First-principles data

Calculations on Au4AgGa (Cmmm, #65) (on the lattice of Au4CuGa) with PBEsol yield a calculated energy gap of 0.00 eV.
With MACE-MPA-0 (machine-learned potential), we obtain for ordered Ga0.2Al0.8P0.2Sb0.8 (R3m, #160) a minimum optical phonon frequency ω_min at the Γ point (imaginary modes negative) of 36.58 cm-1.
Calculations on PbBiAsO5 (P-1, #2) with HISS yield an electron effective mass m* of 0.70 mₑ.
With r²SCAN, we obtain for PbHgS2 (P3m1, #156) a bulk modulus of 49 GPa.
With SevenNet-l3i5 (machine-learned potential), we obtain for scheelite YNbO4 (at 4 GPa) a mean atomic volume of 12.5 Å3/atom. In the lab, YNbO4 (C2/c) at ambient pressure shows a volume of 12.36 Å³/atom (diffraction).
Calculations on ordered MgZr0.75Ti0.25O3 (P4/mmm, #123) (at 2 GPa) with r²SCAN yield an electron effective mass m* of 0.33 mₑ.
With HSE06, we obtain for NpSn3 (P4/mmm, #123) a calculated energy gap of 0.00 eV. As measured, NpSn3 (Pm-3m) has a band gap of 0 eV (a metal, no gap).
Calculations on LiTiCoSn (F-43m) (on the lattice of LiTiRhSn) with r²SCAN yield a calculated direct band gap of 1.059 eV.
With AM05, we obtain for ordered LiTa0.5Nb0.5O3 (Imm2, #44) (remark: doubtful: it includes the strain energy of another functional's geometry) a formation energy of -2.57 eV/atom.
Calculations on Cs2RbLaF6 (Fm-3m) with r²SCAN yield a formation energy of -3.50 eV/atom.
With PBEsol, we obtain for ordered In0.75Ga0.25P0.25As0.75 (Cm, #8) (-1% biaxial strain in the (001) plane) a mean atomic volume of 25.8 Å3/atom.
With LDA+SOC, we obtain for Ti2CoAl5 (P4/mmm, #123) (at 3 GPa) a net magnetic moment μ of 0.04 Bohr magnetons per atom.